Task: estimate the Stillinger-Weber (force field) result for ZnHg2CdS4 in Amm2.
Answer: arithmetic mean of the Voigt and Reuss shear moduli 27.25 GPa, VRH Young's modulus 71.97 GPa, frequency of the highest optical mode at Γ in the computed cell 416.9 cm^-1, alloy formation enthalpy from the Amm2 parent compounds Cd3ZnS4 and Hg3ZnS4 -0.777 meV per atom, Poisson's ratio from the Hill-averaged bulk and shear moduli 0.321 and longitudinal wave speed cL in a polycrystal 4.078 km s⁻¹

Task: estimate the PBE+D3(BJ) result for the (110) facet of chalcopyrite TlCuSe2 (t_film = 8.3 Å).
Answer: electron affinity (EA) 4.69 eV

Q: What does PBE give for ellisite (Tl3AsS3)?
A: The ⟨ε∞⟩ is 8.439 and the directionally averaged long-wavelength refractive index is 2.905.

Q: What does vdW-DF-cx give for the (110) facet of Al2CuCo in P4/mmm (t_film = 6.1 Å) (remark: doubtful)?
A: The net magnetization is 0.04 μ_B/atom.

Task: estimate the PET-OMAD-S+D3(BJ) (machine-learned potential) result for K3CsSeS5 in Cm.
Answer: bulk elastic modulus 23 GPa

Q: What does PBE+D3 give for the (100) surface of Hg5STe4 in Imm2 (9.1 Å film)?
A: The computed band gap is 1.03 eV.

Q: What does r2SCAN give for Ti3N2 in R-3c?
A: The ΔEf is -1.65 eV/atom.

Task: estimate the PBEsol result for Zn3V in Pm-3m.
Answer: lattice parameter along the a axis 3.766 Å
In experiments on it, a = 3.848 Å (diffraction).

Q: What does PBEsol give for C substituting for P in Al2NP in R3m (1 in 7) (remark: doubtful: the moment doesn't fit the electron count, so bands are partly filled on this k-mesh)?
A: The total magnetization of the cell is 0.554 μB and the largest single-site spin moment (m_max) is 0.040 μB.

Task: estimate the r2SCAN result for V substituting for Nb in TaNbC2 in P-6m2 (1 in 8).
Answer: substitution energy E_sub 0.34 eV

Task: estimate the PBE result for alpha-tin in Fd-3m.
Answer: volume 36.7 Å³ per atom
Experiment gives it a volume of 34.19 Å³/atom (diffraction).

Task: estimate the PW91 result for the (110) facet of sodium lanthanum oxide in I41/amd (t_film = 10.2 Å).
Answer: computed band gap 1.90 eV

Q: What does PBEsol give for SnZrGeSiO8 in I-4?
A: The alloy formation enthalpy from the I-4 parent compounds Zr2GeSiO8 and Sn2GeSiO8 is -6.073 meV per atom.

Q: What does PBE+D3(BJ) give for In6Se5S in Cm?
A: The ΔEf is -0.50 eV/atom.

Task: estimate the r2SCAN result for the (0001) surface of alpha-quartz SiO2 in P3221 (12.7 Å film).
Answer: computed min. direct gap 4.576 eV
As measured, bulk SiO2 (P42/mnm) has an optical gap of 8.75 eV (single crystal, 290 K, optical absorption threshold).

Task: estimate the HSEsol result for a freestanding sheet of antimony telluride in Pnma (2-layer stack).
Answer: ionization potential (IP) 4.93 eV

Q: What does r2SCAN give for a Sn dopant on a Sb site in Al2AsSb in P-4m2 (25% Sn-doped)?
A: The computed largest spacing between adjacent energy levels near the Fermi level is 0.514 eV and the computed highest occupied to lowest unoccupied eigenvalue gap is 0.000 eV.

Task: estimate the optB88-vdW result for a sheet of WMo2S6 in Cm (2 layers) (remark: doubtful).
Answer: ionization potential (IP) 5.49 eV

Q: What does PET-OMat-S (machine-learned potential) give for the (010) facet of TiHfSi2 in Pmc21 (t_film = 15.3 Å)?
A: The specific surface energy is 2.24 J m⁻².

Q: What does PBEsol give for MoWSi2O8 in Immm?
A: The net magnetization is 0.02 μ_B/atom.

Task: estimate the PBEsol result for the (10-10) facet of silicon carbide in P63/mmc (t_film = 4.9 Å).
Answer: specific surface energy 2.90 J m⁻²
When SiC (hexagonal, P63mc) is measured, the mean surface energy is 3 J/m².

Q: What does HSE06@PBE give for magnesium metasilicate in Pnma?
A: The computed band gap is 7.45 eV.
As measured, MgSiO3 (enstatite, Pbca) has a band gap of 8.8 eV (300 K, normal-incidence specular reflectance).

Q: What does PET-OMat-S (machine-learned potential) give for an As dopant on a Te site in Cd2SeTe in P-4m2 (-2.4% biaxial strain in the (001) plane, 1/8 doping)?
A: The substitution energy E_sub is 1.06 eV.

Q: What does PBE give for the (110) surface of TiHfCN in P4/mmm (8.9 Å film)?
A: The specific surface energy is 1.43 J m⁻².